{"formula": "rhombohedral copper titanium chromium sulfide (Cu2Ti3CrS8)", "sg": "R-3m", "case": "Sb_S center (next to 1 Cu and 3 Ti), on 1 of 16 sublattice sites", "xc": "DFT-LDA", "remark": "not the ground state; doubtful: it includes the strain energy of another functional's geometry", "substitution energy [eV]": 3.0}
{"formula": "tetragonal Zr-Pd-Bi compound ZrPd14Bi", "sg": "P4/mmm", "case": "Bi_Pd^× center (site 2 of 5), 32-atom supercell", "xc": "HSE06 hybrid DFT", "density of states within about 0.4 eV of the Fermi level [states/eV per atom]": 0.430}
{"formula": "orthorhombic platinum sulfide (PtS2)", "sg": "Pbca", "xc": "sX-LDA", "calculated smallest direct gap [eV]": 2.126}
{"formula": "tetragonal Rb2TeAt6", "sg": "I4/m", "case": "(101)-oriented surface, 20.2 Å thick", "xc": "WC", "remark": "doubtful: it includes the strain energy of another functional's geometry", "surface energy [J/m²]": 0.1}
{"formula": "rock-salt InP", "case": "Sn_P center, on 1 of 27 sublattice sites", "xc": "DFT (PBEsol)", "remark": "doubtful", "density of states within about 0.4 eV of the Fermi level [states/eV per atom]": 0.403}
{"formula": "hexagonal Mg-Tl compound Mg2Tl", "sg": "P-62m", "case": "(10-10)-oriented surface, 7.0 Å thick", "xc": "r2SCAN meta-GGA", "mean distance to the nearest neighbour [Å]": 2.977, "distance between the film's outermost nuclei [Å]": 5.218, "shortest distance between two atoms [Å]": 2.906}
{"formula": "Ca2HgI4", "sg": "R-3m", "xc": "r2SCAN meta-GGA", "electron effective mass [electron masses]": 0.83}
{"formula": "tetragonal scandium silver telluride (ScAgTe2)", "sg": "P-421m", "case": "(001)-oriented surface, 13.7 Å thick", "xc": "HSE06 hybrid DFT", "mean distance to the nearest neighbour [Å]": 2.823, "distance between the film's outermost nuclei [Å]": 11.77, "shortest distance between two atoms [Å]": 2.773}
{"formula": "tetragonal titanium iridium oxide (Ti3IrO)", "sg": "I4/mcm", "xc": "PBEsol+U", "density of states within about 0.4 eV of the Fermi level [states/eV per atom]": 0.674}
{"formula": "BaMg3La2", "sg": "P4/mmm", "case": "neutral La vacancy, 24-atom cell", "xc": "MS-PBEl", "density of states within about 0.4 eV of the Fermi level [states/eV per atom]": 1.044}
{"formula": "RuCu3Al8", "sg": "C222", "case": "neutral Cu vacancy (site 3 of 3), 36-atom cell, from the pure elements", "xc": "r2SCAN meta-GGA", "formation energy [eV]": 1.3}
{"formula": "tetragonal Mn-Co-Ni compound Mn4Co3Ni", "sg": "I4/mmm", "case": "(100)-oriented surface, 8.0 Å thick", "xc": "HSE12", "density of states within about 0.2 eV of the Fermi level [states/eV per atom]": 0.231, "spin polarisation near the Fermi level [%]": -11.61, "largest spin moment on one atom [μB]": 4.037}
{"formula": "BaAg2SiSe2Te2", "sg": "C2", "case": "neutral Si-on-Te antisite, 32-atom cell, from the pure elements", "xc": "PET-OMAD-S (machine-learned potential)", "formation energy [eV]": 1.9}
{"formula": "tetragonal Ti-Al compound Ti8Al", "sg": "I4/mmm", "xc": "r2SCAN meta-GGA", "formation energy [eV per atom]": -0.1}
{"formula": "La3Cu4Zn7", "sg": "C2/m", "case": "neutral La-on-Cu antisite (9-fold site), 28-atom cell", "xc": "DFT (PBEsol)", "remark": "doubtful: it relaxed to a cell whose proportions differ from the given one's by over 8%", "density of states within about 0.4 eV of the Fermi level [states/eV per atom]": 0.588}
{"formula": "TaNiTe2", "sg": "Pmna", "case": "sheet, 1 layer", "xc": "r²SCAN+rVV10", "work function [eV]": 4.4}
{"formula": "clinopyroxene MgGeO3", "sg": "C2/c", "case": "Cd_Mg center (site 1 of 2), on 1 of 8 sublattice sites", "measured": "undoped MgGeO3 (Pbca): optical gap = 5.68 eV (polycrystal, 295 K, diffuse reflectance)", "xc": "DFT-LDA", "calculated widest gap near the Fermi level [eV]": 2.472, "calculated gap between filled and empty levels [eV]": 2.472}
{"formula": "trigonal Co-Cu-Al compound CoCu3Al6", "sg": "P3m1", "case": "(11-20)-oriented surface, 4.1 Å thick", "xc": "HISS", "work function [eV]": 4.6}
{"formula": "IrRh3Cu3", "sg": "P63/m", "xc": "DFT (PBEsol)", "density of states within about 0.4 eV of the Fermi level [states/eV per atom]": 1.028}
{"formula": "AlTa2C MAX phase", "sg": "P63/mmc", "case": "Sc_Ta center, on 1 of 16 sublattice sites", "xc": "DFT (PBEsol)", "density of states within about 0.4 eV of the Fermi level [states/eV per atom]": 0.302}
{"formula": "orthorhombic Y-Lu-Au compound YLuAu6", "sg": "Pmm2", "xc": "r²SCAN+rVV10", "density of states within about 0.4 eV of the Fermi level [states/eV per atom]": 0.332, "energy of mixing from YAu3 and LuAu3 in the Pmmn structure [meV/atom]": 1.827}
{"formula": "rhombohedral potassium gadolinium telluride (KGdTe2)", "sg": "R-3m", "case": "(11-20)-oriented surface, 8.9 Å thick", "xc": "r2SCAN meta-GGA", "magnetic moment [μB per atom]": 1.8}
{"formula": "Pt8Al", "case": "(100) film, about 8 Å thick ({110} on the underlying cubic axes)", "xc": "TM", "work function [eV]": 5.2}
{"formula": "rhombohedral titanium gallium oxide (Ti3GaO6)", "sg": "R3", "xc": "r2SCAN meta-GGA", "energy of mixing from Ga2O3 and Ti2O3 in the R-3c structure [meV/atom]": 48.82}